Simulation summary

compound & symmetry & functional & volume [Å³/atom] & measured \\
\hline
Cu3(TeO3)Cl3 & P-1 & r2SCAN+U & 17 & - \\
Ca$_{2}$PuI$_{6}$ & C2/m & r2SCAN+rVV10 & 41 & - \\
ScCoGe & P-62m & r²SCAN & 16 & - \\
C$_{6}$H$_{14}$Cl$_{2}$MnN$_{2}$O$_{4}$ & P2$_{1}$ & r2SCAN+rVV10 & 10 & volume 10.40 Å³/atom (293 K, diffraction) \\
LaMnO3 & P4/mbm & r2SCAN+U & 12 & LaMnO3 (Pnma): volume 12.14 Å³/atom (diffraction) \\
NaZn$_{2}$AlSe$_{4}$ & I-42m & r2SCAN+rVV10 & 24 & - \\
AcHBr$_{2}$ & P6$_{3}$/mmc & r2SCAN+rVV10 & 28 & - \\
TiTa$_{5}$Ru$_{6}$ & Immm & r²SCAN & 15 & - \\
Ca$_{2}$PdGe$_{3}$ & P6/mmm & r²SCAN & 22 & volume 21.82 Å³/atom (diffraction) \\
C$_{8}$H$_{4}$N$_{2}$ & Pmn2$_{1}$ & r2SCAN+rVV10 & 11 & volume 12.17 Å³/atom (295 K, diffraction) \\
LaMg$_{2}$Ge$_{2}$ & I4/mmm & r²SCAN & 22 & - \\
ScNiRhAu & Pmmm & r²SCAN & 15 & - \\
Sr$_{2}$Mg$_{4}$Au$_{3}$Zn & P-4m2 & r²SCAN & 24 & - \\
IrF$_{3}$ (iridium trifluoride) & Fd-3m & r²SCAN & 17 & IrF3 (R-3c): volume 12.13 Å³/atom (diffraction) \\
Ba6IrF & R-3 & r²SCAN & 46 & - \\
CeAc2CrO6 & Fm-3m & r2SCAN+U & 15 & - \\
Mg3HfZn4 & I4/mmm & r²SCAN & 17 & - \\
Sc$_{3}$Co$_{2}$Ni$_{7}$ & R-3m & r²SCAN & 13 & - \\
RbZnIn2Br5 & I4/mcm & r2SCAN+rVV10 & 31 & - \\
LaAcCr2O8 & I-4m2 & r2SCAN+U & 16 & - \\
CsNp$_{2}$Cl$_{6}$ & C2/m & r2SCAN+rVV10 & 37 & - \\
C11H8Cl2N2O2 & P-1 & r2SCAN+rVV10 & 11 & - \\
MgCr$_{2}$Te$_{4}$ & Fd-3m & r2SCAN+rVV10 & 28 & - \\
KPt5 & P6/mmm & r²SCAN & 19 & - \\